formula & space group & system & functional & calculated smallest direct gap [eV] & measured \\
\hline
WMoS3Se & Cm & - & LDA & 1.361 & - \\
B1 potassium iodide & - & - & HSE06@PBE & 4.828 & band gap = 6.2 eV (rocksalt) \\
GeC (germanium carbide) & P3m1 & - & PBEsol0 & 4.971 & - \\
BiSbTe3 & P21/m & -1% biaxial strain in the (001) plane & HSE03 & 0.424 & - \\
YNbO4 (yttrium orthoniobate) & P21 & under biaxial strain of -2.4% in the (100) plane, other dimensions fixed & HSE06@PBE & 4.601 & YNbO4 (C2/c): optical gap = 4.4 eV (at an unstated temperature, from Tauc plots of transmittance, on a single crystal) \\
ordered LiBr0.75Cl0.25 & Pm-3m & - & PBEsol & 5.277 & - \\
zinc blende aluminium phosphide & F-43m & in the GaP lattice & GW (G₀W₀@PBE) & 3.958 & unstrained AlP (F-43m): smallest direct gap = 3.55 eV (300 K) \\
high-temperature clinoenstatite (magnesium metasilicate) & C2/c & [100] axis strained uniaxially by -0.5% & RPBE & 4.988 & unstrained MgSiO3 (enstatite, Pbca): band gap = 8.8 eV (300 K, normal-incidence specular reflectance) \\
α-Sr3P2O8 & - & [11-20] axis strained uniaxially by +1% & LAK & 6.583 & - \\
ordered Ge0.125Si0.875 & Amm2 & under biaxial strain of +1% in the (100) plane, other dimensions fixed & PBE0 & 1.927 & - \\
Au2BiSbS4 & Cc & - & PBE & 1.589 & - \\
NaLiBi2F12 & R-3m & - & HSE06@PBE & 4.694 & - \\
YGa2Al3N6 & P3m1 & - & HSE06@PBE & 3.354 & - \\
HfO2 & Pca21 & +1.5% biaxial strain in the (001) plane, other dimensions held & HSE06 & 6.207 & unstrained HfO2 (monoclinic, P21/c): smallest direct gap = 5.61 eV (powder, 300 K, diffuse reflectance) \\
LaCl3 (lanthanum(III) chloride) & Fm-3m & - & HSE06 & 4.214 & LaCl3 (P63/m): band gap = 7.0 eV \\
ZnGeCS & Pmm2 & - & r2SCAN & 1.109 & - \\